Simulation summary

At the GLLB-SC level, GeSnSi4N8 (P1, #1) shows a computed minimum direct band gap of 4.722 eV.
At the GW (G0W0 from PBE) level, Al3PAs2 (I-4m2) shows a computed minimum direct band gap of 2.491 eV.
According to WC, Al4P3Sb (Amm2, #38) has a computed minimum direct band gap of 0.449 eV.
According to PBE0@PBE, Mo4S3Se5 (P3m1, #156) (+0.8% biaxial strain in the (0001) plane) has a computed minimum direct band gap of 2.285 eV.
At the HSE06@PBE level, InAlO3 (C2/m) shows a computed minimum direct band gap of 4.113 eV.
According to DFT-PBE, GeSc2SeTe3 (Imm2, #44) (+0.8% uniaxial strain along [010]) has a computed minimum direct band gap of 0.300 eV.
When CsI (Pm-3m) is measured, the band gap is 6.2 eV. At the optB88-vdW level, CsCl-type CsI (Pm-3m, #221) shows a computed minimum direct band gap of 3.836 eV.
Experimentally, SiC (3C, F-43m) at ambient pressure has a smallest direct gap of 6.0 eV (298 K). At the PBE0@PBE level, 4H-SiC (at 12 GPa) shows a computed minimum direct band gap of 5.089 eV.
According to HSE03, a sheet of Mo2SeS3 (+0.8% biaxial strain in its plane) has a computed minimum direct band gap of 2.071 eV.
Experimentally, Al0.5In0.5N (alloy, wurtzite, P63mc) has an optical gap of 2.56 eV (film, sputtered on sapphire, degenerate n-type 10^20-10^21 cm-3, Burstein-Moss shifted). At the PBE0@PBE level, AlInN2 (R3m, #160) (at 8 GPa) shows a computed minimum direct band gap of 2.690 eV.
As measured, AlGaO3 (alloy, R-3c) has a band gap of 6.45 eV (film, XPS energy-loss onset). According to DFT (LDA), AlGaO3 (R32, #155) (-3.6% biaxial strain in the (11-20) plane, other dimensions held) has a computed minimum direct band gap of 4.741 eV.
In experiments on GaN (hexagonal, P63mc), the band gap is 3.36 eV (300 K). According to LAK, GaN (R-3m, #166) has a computed minimum direct band gap of 1.785 eV.
According to HSE06@PBE, Ba2LaNbO6 (C2/m) (-2% biaxial strain in the (100) plane) has a computed minimum direct band gap of 5.174 eV.
According to PBE0@PBE, Ge3Si3N8 (P-6) (-1.5% biaxial strain in the (0001) plane) has a computed minimum direct band gap of 5.736 eV.
At the PBE0 level, Zr2TiSiO8 (Cmmm) shows a computed minimum direct band gap of 4.017 eV.
At the rev-vdW-DF2 level, ZnSnO2 (Imma, #74) shows a computed minimum direct band gap of 1.815 eV.